First-principles data

Task: estimate the evGW0@r²SCAN result for IrIn<sub>3</sub>O<sub>6</sub> (R-3, no. 148).
Answer: computed E<sub>g</sub> 0.99 eV

Q: What does AM05 give for AuAsF<sub>6</sub> (Fm-3m, no. 225)?
A: The computed E<sub>g</sub> is 0.43 eV.

Q: What does HSE06 give for NiPdZr<sub>4</sub> (I422, no. 97)?
A: The computed E<sub>g</sub> is 0.00 eV.

Task: estimate the LDA result for Sn<sub>2</sub>MoS<sub>4</sub>Se<sub>2</sub> (P-3m1, no. 164).
Answer: computed E<sub>g</sub> 0.00 eV

Task: estimate the HSE06+D3 result for C6H8O5 (P2/c) (at 3 GPa).
Answer: computed E<sub>g</sub> 3.67 eV

Task: estimate the r²SCAN+rVV10 result for Co<sub>4</sub>NbLa (F-43m, no. 216).
Answer: computed E<sub>g</sub> 0.00 eV

Task: estimate the HSE06@PBE result for MgPbS<sub>2</sub> (P3m1, no. 156) (external pressure of 8 GPa).
Answer: computed E<sub>g</sub> 1.40 eV

Q: What does HSE06+D3(BJ) give for C<sub>31</sub>H<sub>19</sub>N<sub>3</sub> (Cc, no. 9) (external pressure of 4.5 GPa)?
A: The computed E<sub>g</sub> is 2.81 eV.

Q: What does r²SCAN-L give for Al<sub>2</sub>RhTi<sub>2</sub> (R3m, no. 160)?
A: The computed E<sub>g</sub> is 0.00 eV.

As measured, unstrained SnS2 (4-layer polytype, P63mc) has a band gap of 2.22 eV (optical absorption).
Task: estimate the HSE06+D3 result for 4H-SnS<sub>2</sub> (P6<sub>3</sub>mc, no. 186) (under uniaxial strain of +2% in the [11-20] direction).
Answer: computed E<sub>g</sub> 2.14 eV

Task: estimate the HSE06 result for SrSc2O4 (Ama2).
Answer: computed E<sub>g</sub> 5.01 eV

Q: What does PBEsol give for YZnSn2 (P4/nmm) (+2.4% uniaxial strain along [100])?
A: The computed E<sub>g</sub> is 0.00 eV.

Q: What does HSE03 give for a two-dimensional crystal of CuCl<sub>2</sub> (uniaxially strained in-plane by -1.2%, normal to a shortest lattice vector)?
A: The computed E<sub>g</sub> is 2.20 eV.

Q: What does PBEsol give for Ta4Pd (I4/m) (at 2.5 GPa)?
A: The computed E<sub>g</sub> is 0.00 eV.

Q: What does LDA give for W<sub>2</sub>SrBaO<sub>8</sub> (I-4, no. 82)?
A: The computed E<sub>g</sub> is 4.52 eV.

Q: What does MS2 give for RhMn<sub>5</sub> (P4/mmm, no. 123)?
A: The computed E<sub>g</sub> is 0.00 eV.